Calculated properties

LuBa2Cu3O6 in P4/mmm, ε_[001] = +0.8%, uniaxial by DFT (PBE) (remark: doubtful) → mean density of states in a window of roughly ±0.4 eV centred on E_F 0.262 states/eV per atom
Si8C5Ge3 in Pm, at p = 10 GPa by GFN1-xTB (tight binding) → mean density of states in a window of roughly ±0.4 eV centred on E_F 0.167 states/eV per atom
Cd2Sn2S2TeSe in Pmm2 by DFT (PBE) → mean density of states in a window of roughly ±0.4 eV centred on E_F 0.192 states/eV per atom
As8Se9 in R-3m, lattice parameters set to As8Te9 values by LAK (remark: doubtful) → mean density of states in a window of roughly ±0.4 eV centred on E_F 0.097 states/eV per atom
HfMo5N6 in P-6m2 by DFT (PBE) → mean density of states in a window of roughly ±0.4 eV centred on E_F 0.653 states/eV per atom
Fe7Co4Pt3 in P4/mmm by WC → mean density of states in a window of roughly ±0.4 eV centred on E_F 0.812 states/eV per atom, DOS spin polarization near E_F -53.26 %, maximum local spin moment 3.001 Bohr magnetons
Ga2NI in P3m1 by r2SCAN meta-GGA → mean density of states in a window of roughly ±0.4 eV centred on E_F 0.286 states/eV per atom
Ni8Ge3Si5 in Pm by DFT (PBEsol) → mean density of states in a window of roughly ±0.4 eV centred on E_F 0.281 states/eV per atom
δ-MoN in P63mc by TPSS → mean density of states in a window of roughly ±0.4 eV centred on E_F 0.416 states/eV per atom
In5GaSb6 in C2/m, under +2.4% shear between [010] and [001] by PBEsol+D3 (remark: doubtful) → mean density of states in a window of roughly ±0.4 eV centred on E_F 0.542 states/eV per atom
Fe2SSe in P2_1/m by revPBE → mean density of states in a window of roughly ±0.4 eV centred on E_F 0.614 states/eV per atom, maximum local spin moment 2.625 Bohr magnetons
ZrFe6Ge6 in P6/mmm, ferromagnetic (0001) sheets with alternating magnetization by r2SCAN meta-GGA → mean density of states in a window of roughly ±0.4 eV centred on E_F 0.369 states/eV per atom, maximum local spin moment 2.507 Bohr magnetons, relative energy vs. the run started from ferromagnetic order -34.87 meV per Fe atom; vs experiment: ZrFe6Ge6 (P6/mmm): ordered moment 1.96 μB (for Fe, 2 K, powder neutron diffraction)
YBa2Cu3O7 in Pmmm, under biaxial strain of +1% in the (001) plane by DFT (PBEsol) → mean density of states in a window of roughly ±0.4 eV centred on E_F 0.332 states/eV per atom, E_strain 2.449 meV/atom, average of the two in-plane principal stresses (tension taken as positive) 2.985 GPa
CSi3 in P3m1, at p = 1.5 GPa by DFT (PBEsol) → mean density of states in a window of roughly ±0.4 eV centred on E_F 0.217 states/eV per atom
perovskite lanthanum titanium trioxide in Pnma by WC (remark: doubtful: the average over energy may be far from the value at the Fermi level itself, and can even change the other way) → mean density of states in a window of roughly ±0.4 eV centred on E_F 0.429 states/eV per atom
Ti2MoC2Si in P6_3mc by DFT (PBE) → mean density of states in a window of roughly ±0.4 eV centred on E_F 0.360 states/eV per atom
RuTa3O8 in Cm, at p = 6 GPa by rev-vdW-DF2 → mean density of states in a window of roughly ±0.4 eV centred on E_F 0.139 states/eV per atom
Ge5Sn in P2/m, under biaxial strain of -1.2% in the (001) plane by DFT (PBEsol) → mean density of states in a window of roughly ±0.4 eV centred on E_F 0.079 states/eV per atom, E_strain 3.381 meV/atom, average of the two in-plane principal stresses (tension taken as positive) -1.713 GPa
Sn4S5Se3 in P3m1 by optB88-vdW → mean density of states in a window of roughly ±0.4 eV centred on E_F 0.394 states/eV per atom
Pt2Ni2GeSi in Cm by DFT (PBE) → mean density of states in a window of roughly ±0.4 eV centred on E_F 0.341 states/eV per atom
Ti2PtNiSi2 in Pmn21, -0.75% biaxial strain in the (010) plane by rev-vdW-DF2 → mean density of states in a window of roughly ±0.4 eV centred on E_F 0.463 states/eV per atom
Pd2Ni6GeSi7 in Pm, ε_[010] = -2.25%, uniaxial by MS2 → mean density of states in a window of roughly ±0.4 eV centred on E_F 0.283 states/eV per atom
Zn2SeTe in Pmmm by DFT (PBE) (remark: doubtful) → mean density of states in a window of roughly ±0.4 eV centred on E_F 0.340 states/eV per atom
Hf3WO8 in Pmmm, +1% biaxial strain in the (001) plane by r2SCAN meta-GGA (remark: doubtful: the average over energy may be far from the value at the Fermi level itself, and can even change the other way) → mean density of states in a window of roughly ±0.4 eV centred on E_F 0.402 states/eV per atom
Cr5FeSe3Te3 in P3m1 by DFT (PBEsol) → mean density of states in a window of roughly ±0.4 eV centred on E_F 0.742 states/eV per atom, DOS spin polarization near E_F 21.72 %, maximum local spin moment 3.214 Bohr magnetons
trimolybdenum phosphide in I-42m, ε_[100] = +1.6%, uniaxial by SCAN → mean density of states in a window of roughly ±0.4 eV centred on E_F 0.648 states/eV per atom
Hf3Ni2Si3 in Cmcm, +1.5% biaxial strain in (001), no Poisson relaxation by DFT-LDA → mean density of states in a window of roughly ±0.4 eV centred on E_F 0.485 states/eV per atom
Pt4AlTlP3I3 in P3m1 by DFT (PBE) → mean density of states in a window of roughly ±0.4 eV centred on E_F 0.426 states/eV per atom
TaZr2Si3C6 in P3m1 by r2SCAN meta-GGA (remark: doubtful: the average over energy may be far from the value at the Fermi level itself, and can even change the other way) → mean density of states in a window of roughly ±0.4 eV centred on E_F 0.172 states/eV per atom
Ag2CuSn in P3m1, at 8 GPa by r2SCAN meta-GGA → mean density of states in a window of roughly ±0.4 eV centred on E_F 0.320 states/eV per atom
Ba10InAl10Bi in Pmm2, +2.4% biaxial strain in (001), no Poisson relaxation by DFT (PBEsol) → mean density of states in a window of roughly ±0.4 eV centred on E_F 0.538 states/eV per atom, E_strain 8.573 meV/atom, average of the two in-plane principal stresses (tension taken as positive) 1.708 GPa
V4Ni4SnSi3 in P-43m by DFT-LDA → mean density of states in a window of roughly ±0.4 eV centred on E_F 0.998 states/eV per atom, DOS spin polarization near E_F 61.49 %, maximum local spin moment 0.960 Bohr magnetons